DFT results

According to rev-vdW-DF2, Mo6SbS8 (space group R-3) (+4.5% (0001) biaxial strain) has an average DOS within approximately ±0.4 eV of the Fermi level of 0.509 states/eV per atom.
At the r2SCAN level, Li2CdPb (space group Fm-3m) shows an average DOS within approximately ±0.2 eV of the Fermi level of 0.322 states/eV per atom.
According to PBE, TaNbO4 (space group Cmmm) has a formation enthalpy of -2.5 eV per atom.
As measured, BaZrO3 (Pm-3m) has a volume of 14.73 Å³/atom (diffraction). At the PBE level, cubic BaZrO3 (space group Pm-3m) shows an average volume per atom of 15 Å³ per atom.